Computed values

NaLaZr2O6 (No. 121), (001) plane strained biaxially by +1.5% by SevenNet-0 (machine-learned potential) => mean atomic volume 14.3 A^3/atom
LiNbO3-type MnSnO3 by rigid-ion Morse (force field) => mean atomic volume 11.8 A^3/atom [lab value: MnSnO3 (R-3): volume 12.02 Å³/atom (diffraction)]
HgCdSe2 (P3m1) by Stillinger-Weber (force field) => mean atomic volume 27.9 A^3/atom
EuCu3Al7 (No. 167) by PBE+U => mean atomic volume 17.0 A^3/atom
Si3C2 (No. 8) by MEAM (force field) (remark: doubtful: it relaxed to a cell whose proportions differ from the given one's by over 8%) => mean atomic volume 11.9 A^3/atom
TaNb3Co8 (R3m), -2% biaxial strain in the (0001) plane by PET-OMat-S (machine-learned potential) => mean atomic volume 12.3 A^3/atom
L12 YAl3 by GGA-PBEsol => mean atomic volume 18.8 A^3/atom
V3Mn3Sn2 (P-6m2), +0.8% biaxial strain in the (0001) plane by GGA-PBEsol => mean atomic volume 14.2 A^3/atom